crystal  space group  experiment  theory  result
RhNi3Sc4  No. 47  -  r2SCAN  plasma frequency 5.8 eV; rms electron speed at EF 0.58 ×10⁶ m/s; logarithmic average phonon frequency ω_log 15 meV; ħω̄_2 18 meV; Eliashberg function moment 2∫ω α²F(ω) dω 82 meV²; phonon energy at 50% of the integrated e-ph coupling strength λ 14 meV
La2O  No. 123  -  r2SCAN  plasma frequency 5.3 eV; rms electron speed at EF 0.49 ×10⁶ m/s; N_↑(EF) + N_↓(EF) 1.03 per eV per atom; λe-ph 1.45; transport electron-phonon coupling constant 1.44; median phonon energy weighted by α_tr²F(ω)/ω 9.5 meV
D022 HfGa3  I4/mmm  -  PBEsol with spin–orbit coupling  ħω_p,a 5.5 eV; c-axis plasma frequency 5.0 eV
Ca2N  No. 166  plasma energy 2.78 eV (Drude-Lorentz fit to reflectivity)  r2SCAN  plasma frequency 2.8 eV; rms electron speed at EF 0.53 ×10⁶ m/s; logarithmic average phonon frequency ω_log 28 meV; ħω̄_2 34 meV; Eliashberg function moment 2∫ω α²F(ω) dω 110 meV²; phonon energy at 50% of the integrated e-ph coupling strength λ 30 meV
NiHo2Ge6  No. 38  -  r2SCAN  plasma frequency 4.1 eV; rms electron speed at EF 0.77 ×10⁶ m/s; N_↑(EF) + N_↓(EF) 0.21 per eV per atom; λe-ph 0.49; transport electron-phonon coupling constant 0.61; median phonon energy weighted by α_tr²F(ω)/ω 11 meV
Ru3Mo  No. 187  -  r2SCAN  plasma frequency 7.1 eV; rms electron speed at EF 0.53 ×10⁶ m/s; N_↑(EF) + N_↓(EF) 0.96 per eV per atom; λe-ph 0.82; transport electron-phonon coupling constant 0.81; median phonon energy weighted by α_tr²F(ω)/ω 20 meV
In3MgSr  No. 119  -  r2SCAN  plasma frequency 4.3 eV; rms electron speed at EF 0.92 ×10⁶ m/s; N_↑(EF) + N_↓(EF) 0.23 per eV per atom; λe-ph 0.30; transport electron-phonon coupling constant 0.30; median phonon energy weighted by α_tr²F(ω)/ω 7.2 meV
Ru  No. 194  -  r2SCAN  plasma frequency 8.5 eV; rms electron speed at EF 0.60 ×10⁶ m/s; logarithmic average phonon frequency ω_log 18 meV; ħω̄_2 20 meV; Eliashberg function moment 2∫ω α²F(ω) dω 350 meV²; phonon energy at 50% of the integrated e-ph coupling strength λ 18 meV
SnGaCa  No. 194  -  PBEsol with spin–orbit coupling  ħω_p,a 2.1 eV; c-axis plasma frequency 1.9 eV
AuMg2Sr  No. 63  -  PBEsol with spin–orbit coupling  ħω_p,a 4.4 eV; plasma energy ħω_p in the b direction 3.1 eV; c-axis plasma frequency 3.4 eV
Hf2Se  P63/mmc  -  PBEsol with spin–orbit coupling  ħω_p,a 2.7 eV; c-axis plasma frequency 1.4 eV
BaSn  Cmcm  -  r2SCAN  plasma frequency 1.6 eV; rms electron speed at EF 0.41 ×10⁶ m/s; logarithmic average phonon frequency ω_log 8.2 meV; ħω̄_2 10 meV; Eliashberg function moment 2∫ω α²F(ω) dω 15 meV²; phonon energy at 50% of the integrated e-ph coupling strength λ 9.2 meV